monoclinic MgZn6O7 (Cm), ε_biax = +1.5% in the (001) plane, all other strains zero / RPBE / reciprocal of the direction-averaged inverse hole effective mass 0.580 m0
monoclinic Sc3GaP4 (Cm) / PBEsol / formation energy per atom -0.74 eV atom⁻¹
rhombohedral AlInGa2S6 (R3), ε_[11-20] = -1.5%, uniaxial / SevenNet-l3i5+D3(BJ) (machine-learned potential) / mean atomic volume 18.9 Å³ per atom
monoclinic Ge4SSeTe2 (Pm), +1.12% [100]/[010] shear strain / PBE (remark: doubtful: the gap is so narrow that the bands may be inverted) / CBM effective mass 0.31 m0
orthorhombic FeCoNi2B4 (Pmm2), ordered, space group Pmm2, 60% unlike pairs / PBE / D(E) averaged from about 0.4 eV below to about 0.4 eV above EF 0.452 states/eV per atom / degree of spin polarisation around EF -5.12 % / maximum local spin moment 1.253 μ_B
monoclinic BST50 (Pm), ε_[100] = +3%, uniaxial / rigid-ion Morse (force field) (remark: doubtful) / mean atomic volume 12.6 Å³ per atom
tetragonal BaCdSb2 (I4/mmm), biaxial ε∥ = -4.5%, (001) plane / PBEsol / unit-cell edge length a 4.322 angstrom / unit cell dimension c 25.02 angstrom / density ρ 7.010 g cm⁻³ / average nearest-neighbor distance 3.068 angstrom / min. Ba–1NN distance 3.443 angstrom / d_max from Ba to its first coordination shell 4.113 angstrom [measured: unstrained BaCdSb2 (SrZnBi2 type, I4/mmm): a = 4.558, c = 24.16 Å (single crystal, X-ray diffraction), density 6.56 g/cm³ (single crystal, X-ray density, X-ray diffraction)]
cubic Pb3SiGe4 (P-43m), at the lattice parameters of Sn3SiGe4 / PET-MAD-S 1.6 (machine-learned potential) / compression modulus 71 GPa
ZnSn2GeO4 (Cm) / rev-vdW-DF2 / formation energy per atom -1.24 eV atom⁻¹
PdNiZn2 (P4/mmm), +1.6% uniaxial strain along [110] / PBE / D(E) averaged from about 0.2 eV below to about 0.2 eV above EF 0.388 states/eV per atom / Fermi velocity averaged over the Fermi surface 6.158 10⁵ m/s / strain energy per atom 1.423 meV/atom / uniaxial stress (tension positive) 2.421 GPa
monoclinic H2NiSO5 (C2/c) / PBE / mean atomic volume 9.8 Å³ per atom [measured: volume 9.52 Å³/atom (273 K, diffraction)]
trigonal HfSSe (P3m1), biaxial ε∥ = -0.5%, (0001) plane / MS2 / calculated minimum direct band gap 1.737 eV
SnGeS2, sheet / HSE06@PBE / calculated electronic band gap 1.45 eV
hexagonal silicon nitride (P6_3/m), P = 20 GPa, initial space group P63/m / PBEsol+D3(BJ) / calculated minimum direct band gap 4.644 eV [measured: Si3N4 (cubic spinel, Fd-3m) at ambient pressure: band gap 4.8 eV (powder, soft X-ray absorption and emission spectroscopy)]
trigonal MgCd2ZnO4 (P3m1) / SevenNet-0+D3(BJ) (machine-learned potential) / mean atomic volume 14.2 Å³ per atom
Na2PdC2 (P-3m1), +2.4% biaxial strain in the (0001) plane, other dimensions held / GLLB-SC (remark: doubtful) / reciprocal of the direction-averaged inverse hole effective mass 0.808 m0
lautite (CuAsS) (Pnma), +0.5% biaxial strain in the (010) plane / r²SCAN (remark: doubtful: the gap is so narrow that the bands may be crossed or inverted) / calculated minimum direct band gap 0.336 eV
hexagonal MgZn (P-6m2), biaxial ε∥ = -0.75%, (0001) plane / PBEsol / minimum optical phonon frequency ω_min at the Γ point (imaginary modes negative) 167.0 1/cm
tetragonal TaSiGe2 (P-4m2) / PBEsol (remark: without LO-TO splitting) / top zone-centre optical mode 325 1/cm
orthorhombic Li2AgAlN2 (Pmn2_1) / SCAN / reciprocal of the direction-averaged inverse hole effective mass 1.768 m0
4H-silicon carbide, ε_biax = -2.4% in the (0001) plane, all other strains zero / HSE06@PBE / calculated minimum direct band gap 4.354 eV [measured: unstrained SiC (cubic, F-43m): smallest direct gap 6.0 eV (300 K)]
SnSi5Ge6 (C2), +2% biaxial strain in the (010) plane, other dimensions held / PBE (remark: doubtful: the gap is so narrow that the bands may be inverted) / CBM effective mass 0.13 m0
rhombohedral Al5PAs4 (R3m), biaxial ε∥ = +3%, (0001) plane / PET-OMAD-S (machine-learned potential) / mean atomic volume 23.4 Å³ per atom
BiSbSeTe2, 2D sheet, biaxial in-plane strain ε = -1% / SCAN / calculated minimum direct band gap 1.173 eV
trigonal Mg4SeTe3 (P3m1), biaxial ε∥ = -0.5%, (0001) plane / PBE / strain energy per atom 0.328 meV/atom / average of the two in-plane principal stresses (tension taken as positive) -0.315 GPa
hexagonal Y2CrMnO6 (P-6m2), biaxial ε∥ = -1.2%, (10-10) plane / PBE / D(E) averaged from about 0.2 eV below to about 0.2 eV above EF 0.246 states/eV per atom / degree of spin polarisation around EF 99.91 % / maximum local spin moment 3.601 μ_B / strain energy per atom 2.889 meV/atom / average of the two in-plane principal stresses (tension taken as positive) -2.863 GPa
monoclinic CdZn2STe2 (Cm) / MACE-MPA-0 (machine-learned potential) / Voigt–Reuss–Hill shear modulus 19.53 GPa / E_VRH 51.14 GPa / Hill-averaged Poisson ratio 0.309 / longitudinal sound speed in the polycrystalline material 3.692 km/s / polycrystalline transverse sound velocity 1.939 km/s / Debye temperature from elastic constants 212.0 K
trigonal NiCo2SiGe (P3m1) / PBEsol / mean atomic volume 12.0 Å³ per atom
Na2SnWO6 (R-3), -0.75% biaxial strain in the (0001) plane / PBEsol / strain along the (0001) plane normal 0.598 %
NbSi2CGe2 (Imm2) / PBE / D(E) averaged from about 0.2 eV below to about 0.2 eV above EF 0.387 states/eV per atom
hexagonal KCaCO3F (P-6m2), ε_biax = +2% in the (0001) plane, all other strains zero / vdW-DF-cx (remark: doubtful) / reciprocal of the direction-averaged inverse hole effective mass 1.587 m0
trigonal Cd2ZnSeTe2 (P3m1), biaxial ε∥ = +1.6%, (10-10) plane / PET-OMAD-S (machine-learned potential) / mean atomic volume 30.6 Å³ per atom